Simulation summary

CsSc2Zr2N5 in No. 65 | r²SCAN | magnetic moment: 0.0 μB per atom
Ge9Si8 in No. 166 | HSE06 | E_f: 0.1 eV atom⁻¹
Ti13Nb3N16 in No. 221 | r²SCAN | modulus of rigidity: 187 GPa | Young modulus: 464 GPa
Sn4NbO6 in No. 18 | r²SCAN | magnetic moment: 0.0 μB per atom
FeInV2O8 in No. 58 | r2SCAN+U | E_f: -2.1 eV atom⁻¹
CaLa2O2F4 in I4/mmm | r2SCAN+U, scaled to measurement | Mn²⁺ emission energy (r2SCAN+U): 2.39 eV
Sc2Mo3N6 in No. 193 | r²SCAN | E_f: -1.3 eV atom⁻¹
Ca6Cu5AgBiP5 in No. 189 | r²SCAN | cell volume per atom: 20 Å^3/atom
Sc7Ni3Zn2 in C2/m | r²SCAN | modulus of rigidity: 43 GPa | Young modulus: 111 GPa
Ca2PaB6C6 in No. 55 | PBEsol | E_f: -0.4 eV atom⁻¹
Mg2Al2Si6C7O3 in No. 164, (11-20) face | r2SCAN+rVV10 | valence band maximum below the vacuum level: 4.8 eV
Na26Li2Mg24RhBi25 in No. 3, (010) face | r²SCAN (remark: on the first side of (010), next to Rh) | activation barrier E_a for dissociative adsorption of CH4(g) calculated with the r2SCAN functional: 0.30 eV | dissociation barrier of adsorbed CH4 (r2SCAN): 0.40 eV | transition-state energy E_TS for dissociative adsorption of CH4 (r²SCAN): 0.30 eV | r2SCAN energy of CH4 fragments coadsorbed on neighboring sites: -0.99 eV
Be4TeO7 in P63mc | r²SCAN | modulus of rigidity: 124 GPa | Young modulus: 309 GPa
Cr2O3 in R-3c | r2SCAN+U | largest local moment: 2.40 μ_B | spontaneous magnetization: 0.00 T | energy advantage of parallel spin alignment over the best alternative arrangement: -46 meV per magnetic atom; vs experimental value: ordered moment 2.48 μB (for Cr, by spherical neutron polarimetry)
W4PoTe11O48 in No. 2 | r2SCANh | E_f: -1.2 eV atom⁻¹
RbSc4S6 in P21/m | r²SCAN | E_hull (compound itself excluded from the hull): 19 meV/atom | DOS(E_F): 0.29 per eV per atom